Calculated properties

We ran HSE06 on the neutral S_Se defect (site 4 of 4) in WSSe (P3m1) (simulation box of 36 atoms) and found that its calculated largest eigenvalue gap in the neighborhood of the Fermi level is 1.116 eV and its calculated occupied-unoccupied gap is 1.116 eV. In the lab, WSSe (P3m1) shows an optical gap of 1.84 eV (film, 1 layer, photoluminescence band centre). We ran PBEsol+D3(BJ) on zinc-blende BP (F-43m) and found that its calculated largest eigenvalue gap in the neighborhood of the Fermi level is 1.351 eV and its calculated occupied-unoccupied gap is 1.351 eV. In experiments on BP (F-43m), the band gap is 2.1 eV. We ran PBE0 on Al substituting for Sn (next to 2 S and 4 Se) in SnSSe (C2) (1 in 8) and found that its calculated largest eigenvalue gap in the neighborhood of the Fermi level is 0.778 eV, its cell spin magnetic moment is 1 μB and its largest single-site spin moment (m_max) is 0.171 μB. In experiments on SnSSe (alloy, P-3m1), the band gap is 1.59 eV (nanostructure, diffuse reflectance). When the Br_Se defect (site 1 of 2) in ordered WS₁.₅Se₀.₅ (P3m1) (1/6 substitution) is calculated with r²SCAN+rVV10, the calculated largest eigenvalue gap in the neighborhood of the Fermi level is 0.275 eV and the calculated occupied-unoccupied gap is 0.000 eV.